First-principles data

r2SCAN+D4 gives the (100) facet of Cd2ZnS3 in C2 (thickness t = 6.0 Å) an ionization potential of 6.22 eV.

optB86b-vdW predicts that the (010) facet of SiGe2N4 in P2_1/m (thickness t = 7.6 Å) has an electron affinity of 5.16 eV.

GGA-PBE gives the (11-20) facet of Ga2S3 in R-3c (thickness t = 12.4 Å) an electron affinity of 5.25 eV.

WC gives Pt6Ta2Si in P-6 a density of states within about 0.4 eV of the Fermi level of 0.557 states/eV per atom.

DFT-LDA gives the (100) surface of FeB-type TiSi in Pnma (6.4 Å film) a mean distance to the nearest neighbour of 2.413 Å, a distance between the film's outermost nuclei of 4.768 Å and a shortest distance between two atoms of 2.352 Å.

GGA-PBE gives I_S (site 5 of 6) in Hf3ZrS6Se2 in Cm (1 in every 12 substituted) (remark: doubtful) a net spin moment of the cell of 0.000 μB and a largest spin moment on one atom of 0.000 μB.

GGA-PBEsol gives the (11-20) surface of TiAl4 in R-3m (8.8 Å film) a work function of 3.75 eV.

When TiO2 (rutile, P42/mnm) is measured, the electron affinity is 4 eV (single crystal, derived from Au barrier height, assuming effective mass 9 m0, Au Schottky barrier). GGA-PBEsol predicts that the (100) facet of rutile (TiO2) (thickness t = 6.9 Å) has an electron affinity of 5.65 eV.

In the lab, BiSBr (Pnma) shows a formation enthalpy of -168 kJ/mol, or -0.581 eV per atom (give or take 0.02, at 298 K, from decomposition pressures). PBE+D3 gives demicheleite-(Br) (BiSBr) (remark: doubtful: it includes the strain energy of another functional's geometry) a formation energy of -0.69 eV per atom.

GGA-PBEsol predicts that Li_i× in quartz (SiO2) in P3_121 (27-atom host supercell) has a largest shift of a host atom of 0.180 Å.

r²SCAN predicts that La_Ba (5-fold site) in Ba5Al5Pb in P-6m2 (1 in every 15 substituted) has a substitution energy of -0.28 eV.

In experiments on Ni2MgSn (Fm-3m), the volume is 14.17 Å³/atom (diffraction). GGA-PBEsol gives Ni2MgSn in Fm-3m a volume of 14.1 Å³ per atom.

GGA-PBE gives Bi substituting for Te in a sheet of GaTe (1 in 18) a calculated widest gap near the Fermi level of 1.286 eV and a calculated gap between filled and empty levels of 0.000 eV.

PBE+D3(BJ) predicts that BiSb3Se3Te3 in Cm has a volume of 29.7 Å³ per atom.

r2SCAN+rVV10 gives Ge2Bi3SbTe8 in Pm (remark: doubtful: it includes the strain energy of another functional's geometry) a formation energy of -0.17 eV per atom.

HSEsol predicts that the (11-20) surface of GeSi2 in P3m1 (5.9 Å film, hydrogen-capped) has an electron affinity of 3.12 eV.